DFT results

alpha-Si<sub>3</sub>N<sub>4</sub>, -3% isotropic strain within the (0001) plane by PET-OMat-S (machine-learned potential) → cell volume per atom 10.2 Å3/atom [measured: unstrained Si3N4 (P31c): volume 10.49 Å³/atom (diffraction)]
In4GaAlN6 (Cm), uniaxial strain ε = -2.4% along [100] by GFN1-xTB (tight binding) → cell volume per atom 15.4 Å3/atom
Fe (Fm-3m) by r2SCAN meta-GGA (remark: doubtful) → cell volume per atom 9.9 Å3/atom [measured: volume 11.58 Å³/atom (diffraction)]
Zr<sub>2</sub>SrBaO<sub>6</sub> (P4/mmm), +0.8% axial strain in the [100] direction by DFT (PBEsol) → cell volume per atom 14.4 Å3/atom
double perovskite TaLa<sub>2</sub>LiO<sub>6</sub>, +2% isotropic strain within the (001) plane by DFT (PBEsol) → cell volume per atom 13.0 Å3/atom
SrPd2Ge2 (I4/mmm), at 8 GPa by DFT-LDA → cell volume per atom 17.6 Å3/atom
ordered Ga<sub>0.5</sub>Al<sub>0.5</sub>N (P3m1), -1% isotropic strain within the (0001) plane by CHGNet 0.3.0 (machine-learned potential) → cell volume per atom 11.0 Å3/atom
ordered Si<sub>0.5</sub>Ge<sub>0.2</sub>Sn<sub>0.3</sub> (Cm) by GFN1-xTB (tight binding) → cell volume per atom 25.2 Å3/atom
Ti<sub>3</sub>SrBa<sub>2</sub>O<sub>9</sub> (Cmmm) by PW91 → cell volume per atom 12.8 Å3/atom
AlIn<sub>2</sub>As<sub>3</sub> (P3m1) by MACE-MPA-0+D3(BJ) (machine-learned potential) → cell volume per atom 26.5 Å3/atom
MoP (P-6m2), -1% isotropic strain within the (10-10) plane by r2SCAN meta-GGA → cell volume per atom 14.3 Å3/atom [measured: unstrained MoP (P-6m2): volume 14.35 Å³/atom (diffraction)]
In<sub>2</sub>TeP (Imma), under an applied pressure of 8 GPa by r²SCAN+D3(BJ) → cell volume per atom 22.8 Å3/atom
SnHfO<sub>4</sub> (Cmmm), +0.5% axial strain in the [001] direction by DFT (PBE) → cell volume per atom 12.7 Å3/atom
TiO2(B) (C2/m), -1.2% biaxial strain in the (010) plane by DFT (PBEsol) → cell volume per atom 11.7 Å3/atom [measured: unstrained TiO2 (P42/mnm): volume 10.39 Å³/atom (diffraction)]
KPbCl3 (Pm-3m) by optB88-vdW → cell volume per atom 36.5 Å3/atom
LiInO (P4/mmm), under an applied pressure of 2.5 GPa by PW91 → cell volume per atom 13.4 Å3/atom